First-principles data

crystal; symmetry; case; lab value; theory; remark; result
CdAl11; No. 38; -; -; PET-OMat-S (machine-learned potential); -; lowest q = 0 optical phonon frequency ν_opt (minus sign if imaginary) 47.55 cm-1
Pb2ZrNbO6; P4mm; -; -; DFT-LDA; doubtful: it includes the strain energy of another functional's geometry; relative energy E_rel (reference: P4/mmm structure) -7.62 meV/atom
MgZn2O3; No. 8; -; -; DFT (PBEsol); -; mh* (harmonic average over directions) 0.658 m_0
KAuS5; No. 72; -; volume = 24.59 Å³/atom (diffraction); DFT (PBE); -; cell volume per atom 27.8 Å^3/atom
cubic double perovskite Ba2CaMoO6; -; (001) in-plane biaxial strain of +3%; -; SCAN; -; "energy difference ΔE with respect to the unstrained lattice 19.79 meV/atom; direction-averaged in-plane stress σip (positive for tension) 7.126 GPa"
AlVSe4; I-4; -2.4% biaxial strain in the (001) plane; -; PET-OMAD-S+D3(BJ) (machine-learned potential); -; cell volume per atom 22.7 Å^3/atom
MgFeO2; R-3m; -; -; DFT (PBEsol); -; "electronic density of states near the Fermi level (within about 0.2 eV) 0.407 states/eV per atom; mean carrier speed at the Fermi energy 2.074 10⁵ m/s; spin polarization near the Fermi level -100 %; largest local spin magnetic moment μ_spin 3.485 μB"
Cu2O (cuprous oxide); No. 224; (001) in-plane biaxial strain of -1.2%; -; AM05; -; "energy difference ΔE with respect to the unstrained lattice 0.292 meV/atom; direction-averaged in-plane stress σip (positive for tension) -0.303 GPa"
B2NP; Cmm2; at 3 GPa; -; PBE+D3(BJ); -; lowest q = 0 optical phonon frequency ν_opt (minus sign if imaginary) 14.33 cm-1
Ba4ScSbTa2O12; No. 123; -1% [110] uniaxial strain; -; DFT (PBEsol); -; cell volume per atom 14.2 Å^3/atom
Mn2Co5Pt; P4/mmm; -; -; DFT (PBEsol); -; "mass per unit volume 11.50 g/cm³; average nearest-neighbour interatomic distance 2.421 Å; unit cell dimension a 2.507 Å; average Pt-site bond length (12 nearest neighbors) 2.589 Å"
SrTi2B2O7; R32; +1.5% uniaxial strain along [11-20]; -; LDA+U; -; largest local spin magnetic moment μ_spin 0.950 μB
Sb2WO6; No. 41; (010) in-plane biaxial strain of +3%; -; DFT (PBEsol); -; "maximum distance from Sb to its first-shell neighbors 2.575 Å; εzz (z normal to the (010) plane) -4.009 %"
MoV3O8; No. 12; -; -; HSEsol; -; calculated band gap 0.00 eV
NiCo3Si8; No. 65; -; -; DFT (PBE); -; "unit cell dimension a 7.584 Å; b-axis length 10.75 Å; unit cell dimension c 3.796 Å; mass per unit volume 4.939 g/cm³; average nearest-neighbour interatomic distance 2.313 Å; shortest center-to-vertex distance in the Co coordination polyhedron 2.307 Å"
rutile SnO2; P42/mnm; -; band gap = 3.59 eV; HSE06@PBE; -; calculated band gap 2.75 eV
RhCo2Ni; No. 156; -; -; DFT (PBE); -; "electronic density of states near the Fermi level (within about 0.2 eV) 1.113 states/eV per atom; mean carrier speed at the Fermi energy 2.896 10⁵ m/s; spin polarization near the Fermi level -47.47 %; largest local spin magnetic moment μ_spin 1.778 μB; intraband plasma frequency ωp (isotropic average) 5.694 eV; intraband plasma frequency ωp (E ∥ ab) 6.201 eV"
Na3CuO3; No. 136; +1.5% biaxial strain in (110), no Poisson relaxation; -; DFT-LDA; doubtful; average electron effective mass 2.20 m_0
AuAlAsBr; No. 160; -; -; hybrid DFT (HSE06); -; calculated band gap 1.77 eV
AuCoAs; No. 189; -; -; DFT (PBEsol); -; calculated band gap 0.00 eV
cubic cesium antimonide; -; external pressure of 2 GPa; -; DFT (PBEsol); -; average electron effective mass 0.36 m_0
Hg3Sn; C2/m; on the lattice of In3Sn; -; WC; -; lowest q = 0 optical phonon frequency ν_opt (minus sign if imaginary) -27.31 cm-1
BaCd3Te4; No. 221; -; -; DFT (PBE); -; cell volume per atom 33.9 Å^3/atom
Mg2AsBr; No. 166; external pressure of 10 GPa; -; DFT (PBEsol); -; "electronic density of states near the Fermi level (within about 0.2 eV) 0.249 states/eV per atom; mean carrier speed at the Fermi energy 4.234 10⁵ m/s"
Ga2NP; P3m1; +2.4% uniaxial strain along [0001]; -; DFT (PBEsol); -; calculated band gap 0.00 eV
ordered In0.375Ga0.5Al0.125N; No. 6; -; -; PET-OMat-S (machine-learned potential); -; "arithmetic mean of the Voigt and Reuss shear moduli 82.53 GPa; E_VRH 208.5 GPa"
CoPt2Ni; No. 8; -1.5% [100] uniaxial strain, lateral dimensions fixed; -; DFT (PBE); -; "electronic density of states near the Fermi level (within about 0.2 eV) 1.160 states/eV per atom; mean carrier speed at the Fermi energy 2.863 10⁵ m/s; spin polarization near the Fermi level -54.23 %; largest local spin magnetic moment μ_spin 1.845 μB"
LaFeAl2O6; P4/mmm; -; -; DFT (PBEsol); -; net spin moment 0.50 Bohr magnetons per atom
WReS4; No. 187; -; -; DFT (r2SCAN); -; net spin moment 0.15 Bohr magnetons per atom
ordered InAs0.5Sb0.5; No. 115; -; -; PET-OMAD-S (machine-learned potential); -; formation energy -0.12 eV/atom
ordered ZnS0.5Te0.5; No. 156; -; -; PET-MAD-S 1.6+D3(BJ) (machine-learned potential); -; "elastic modulus C44 23.25 GPa; ν_VRH 0.301; polycrystalline longitudinal sound velocity 4.375 km/s; transverse wave speed cT in a polycrystalline solid 2.335 km/s; Debye temperature from elastic wave velocities 271.0 K"
CaPb2Zr3O9; No. 99; (001) in-plane biaxial strain of -1.5%; -; PET-MAD-S 1.6 (machine-learned potential); -; cell volume per atom 14.3 Å^3/atom